At the PBEsol level, PbSc2ZrO6 in R32 (at 8 GPa) shows a calculated energy band gap of 2.19 eV.

According to SevenNet-0 (machine-learned potential), In1 O7 Sc1 Si2 in C2 (remark: without LO-TO splitting) has a highest Γ-point phonon frequency of 1106 1/cm.

According to PBE, TiTaSi2 in R-3m has an average volume per atom of 16.8 A^3/atom.

At the PBE level, C54 TiSi2 in Fddd (-0.5% uniaxial strain along [001]) shows a D(E) averaged from about 0.2 eV below to about 0.2 eV above EF of 0.368 states/eV per atom, an energy difference ΔE with respect to the unstrained lattice of 0.438 meV/atom and an axial stress under uniaxial loading (tensile positive) of -1.975 GPa.

At the PBE+U level, FeHg3OF6 in P63mc shows a lattice parameter along the a axis of 8.025 Å and a c of 6.006 Å.

According to GLLB-SC, t-ZrO2 ([110], [001] shear strain component = +3.38%) has a calculated Eg (direct) of 7.327 eV. In the lab, ZrO2 (tetragonal, P42/nmc) shows a smallest direct gap of 5.87 eV (film, nanostructure, 5 nm layers in Al2O3 nanolaminate, Al2O3 absorption subtracted, optical transmission and reflection).

According to PBEsol, Rh2 Si2 Th1 in I4/mmm ((100) biaxial strain, ε = +2.4%) (remark: without LO-TO splitting) has a highest Γ-point phonon frequency of 376 1/cm.

At the SevenNet-0 (machine-learned potential) level, Nb1 O6 Sr2 Zr1 in P4/mmm shows a bulk modulus B0 of 157 GPa.

At the PBE level, Co1 Nd2 O4 in I4/mmm shows a magnetization M of 1.12 μB/atom.

According to PBEsol, IrO2 in P42/mnm (-1% uniaxial strain along [110]) has an average volume per atom of 10.4 A^3/atom. In the lab, unstrained IrO2 (P42/mnm) shows a volume of 10.68 Å³/atom (diffraction).

According to PBEsol, O4 Si1 Ti1 in Cmmm (ε_[001] = +3%, uniaxial) has an average volume per atom of 9.2 A^3/atom.

According to PBE, As1 In4 P1 Sb2 in R3m ((0001) biaxial strain, ε = -0.5%) has an energy difference ΔE with respect to the unstrained lattice of 0.462 meV/atom and a ⟨σ∥⟩ (tension positive) of -0.459 GPa.